- Cu1 Ge2 Sr1 Zn1 in I-4m2, no. 119: optB88-vdW ΔE_f -0.4 eV per atom
- sodium hydroselenide (NaHSe) in P21/m, no. 11, sheared by +0.75% between the [001] and [010] axes: DFT-PBEsol calculated energy band gap 2.3 eV
- MnNiS2O8 in P-3m1: MACE-MPA-0 (machine-learned potential) (remark: without LO-TO splitting) top zone-centre optical mode 1167 1/cm
- Hf4 In3 Zn1 in I4/mmm, no. 139: PET-OMat-S (machine-learned potential) elastic modulus C44 74.00 GPa, Voigt-Reuss-Hill Poisson ratio ν_VRH 0.300, longitudinal acoustic velocity (polycrystalline average) 3.783 km/s, transverse elastic wave velocity in the polycrystal 2.022 km/s, Debye temperature from elastic wave velocities 244.5 K
- hafnium(IV) chloride (HfCl4) in P2/c, no. 13, +2% (001) biaxial strain, out-of-plane dimension fixed: HSE06@PBE calculated energy band gap 5.5 eV
- Cs4 Ni1 O4 in C2/m, no. 12: DFT (r2SCAN) average distance from the Cs site to its first coordination shell 3.020 Å
- Br2 O6 Sr1 in C2/c, no. 15: TPSS calculated energy band gap 4.4 eV
- Al1 Co2 Ta1 in P4/mmm, no. 123: DFT-PBEsol DOS near E_F (about ±0.2 eV) 0.719 states/eV per atom, average electron speed at the Fermi level 3.725 10⁵ m/s, Hill-averaged shear modulus G_H 98.86 GPa, VRH Young's modulus 257.6 GPa, elastic modulus C11 334.4 GPa, elastic modulus C12 155.5 GPa
- Ba1 Ca2 Cu2 In2 in R-3m, no. 166: r²SCAN+D3(BJ) DOS near E_F (about ±0.2 eV) 0.742 states/eV per atom
- monoclinic benzene (C6H6) in P21/c, at 2 GPa: DFT (LDA) V/N 7 Å³ per atom; vs expt.: C6H6 (P21/c) at ambient pressure: volume = 8.58 Å³/atom (296 K, diffraction)
- Mn1 Mo1 Os1 Zn1 in F-43m, no. 216: DFT-PBEsol ΔE_f 0.1 eV per atom
- In3Al2P3Sb2 in Imm2, +1% uniaxial strain along [100], other dimensions held: DFT (r2SCAN) nearest-neighbor distance averaged over all atoms 2.559 Å, d_min(Al–first shell) 2.440 Å, longest Al–neighbour distance in the first coordination sphere 2.650 Å
- Br6 Hf1 Hg3 Se2 in P21/c, no. 14: DFT-PBEsol ΔE_f -0.9 eV per atom
- Ca1 Nb2 S6 in C2/m, no. 12: hybrid DFT (HSE06) lattice constant a 11.93 Å, b lattice parameter 4.610 Å, lattice parameter c 8.830 Å, ρ_calc 3.171 g/cm3, nearest-neighbor distance averaged over all atoms 2.356 Å, β (conventional cell) 115.5 degrees
- ordered Hf0.25Zr0.25Ti0.5O2 in Pm, no. 6: DFT (r2SCAN) ΔE_f -3.5 eV per atom
- Al2 Ga3 V3 in Pmmm, no. 47: r²SCAN+SOC ΔE_f -0.2 eV per atom
- Cu2 Sb1 Zr1 in P63/mmc, no. 194: DFT (r2SCAN) ΔE_f -0.2 eV per atom
- Ni4 Sc3 Zn2 in C2/m, no. 12: DFT-PBEsol DOS near E_F (about ±0.2 eV) 0.569 states/eV per atom
- Cu1 Ga1 S6 Ti2 in R3, no. 146: DFT-PBEsol V/N 17 Å³ per atom
- ordered Mg0.5Cd0.25Zn0.25S in Cm, no. 8: DFT-PBEsol V/N 22 Å³ per atom
- elemental sulfur (S) in P21/c, no. 14, under 8 GPa: B1WC calculated energy band gap 2.7 eV; vs expt.: S (Fddd) at ambient pressure: band gap = 2.5 eV
- LaLuAl2O6 in P-3m1: DFT-PBEsol average electron effective mass 0.38 m_e
- C22H24Te4 in P-1, no. 2: r²SCAN+rVV10 V/N 11 Å³ per atom
- La3NbO7 in Pnma, +2.4% biaxial strain in the (100) plane: DFT (r2SCAN) (remark: doubtful) average electron effective mass 1.53 m_e